Computed values

According to vdW-DF2, LiMg3Ge8 (R-3m) has a density of states within about 0.4 eV of the Fermi level of 0.205 states/eV per atom.
At the r2SCAN+SOC level, B2 AlRu (-1.2% uniaxial strain along [001]) shows a volume of 13 Å³ per atom. In the lab, unstrained AlRu (Pm-3m) shows a volume of 13.39 Å³/atom (diffraction).
According to PBEsol, ordered Mg₀.₅Cd₀.₂₅Hg₀.₂₅S₀.₅Se₀.₅ (#25) (-1.5% biaxial strain in the (010) plane) (remark: doubtful) has a static dielectric constant of 10.
According to r2SCAN, Hf2Te (I4/mmm) (on the lattice of Ti2Te) has a resistivity times mean free path, ρλ (in the basal plane) of 11.70 10⁻¹⁶ Ω m² and a resistivity times mean free path, ρλ (along c) of 9.506 10⁻¹⁶ Ω m².
According to HSE06, Al₅Ni₂IrRu₂ (#99) (+1.5% uniaxial strain along [100]) has a density of states within about 0.2 eV of the Fermi level of 0.265 states/eV per atom.
At the r2SCAN level, ordered Hf₀.₅Ti₀.₅Rh₃ (#123) shows a volume of 14 Å³ per atom.
At the PBEsol level, ordered Cd₀.₇₅Mg₀.₂₅S₀.₅Te₀.₅ (#160) shows a shear modulus (Hill average) of 14.52 GPa, a Young's modulus (Hill average) of 39.51 GPa, an elastic constant C11 of 70.27 GPa, an elastic constant C12 of 36.57 GPa, an elastic constant C13 of 33.23 GPa and an elastic constant C33 of 78.06 GPa.
At the optPBE-vdW level, Hg₃GeO₄ (#1) shows a lowest optical phonon at the zone centre (negative if imaginary) of 40.61 cm⁻¹.
At the GAM level, InBaGe (#62) shows a volume of 32 Å³ per atom.
According to LDA, CuW₅ (#123) (on the lattice of Nb5Cu) has a calculated band gap of 0.0 eV.
At the SevenNet-0+D3(BJ) (machine-learned potential) level, In3GaSe3S (Cm) (+0.5% uniaxial strain along [001]) shows a lowest optical phonon at the zone centre (negative if imaginary) of 31.59 cm⁻¹.
According to PBEsol, Ba2CdIn2O6 (C2/m) has a volume of 17 Å³ per atom.
According to EAM (force field), W₅Ta₂ (#166) has an elastic constant C44 of 120.4 GPa, a Poisson's ratio (Hill average) of 0.297, a longitudinal speed of sound in a polycrystal of 4.858 km/s, a transverse speed of sound in a polycrystal of 2.610 km/s and an elastic Debye temperature of 341.7 K.
According to HSE06, Rb2CaCl2I2 (I4/mmm) (+2% biaxial strain in the (001) plane, other dimensions held) has a calculated smallest direct gap of 5.079 eV.
According to r2SCAN, MgNaRbCl₄ (#107) (remark: without LO-TO splitting) has a highest zone-center phonon frequency of 304 cm⁻¹.
At the r2SCAN level, MgZn3S2Se2 (R3m) (+0.5% uniaxial strain along [0001]) shows a mean transverse strain of -0.125 %.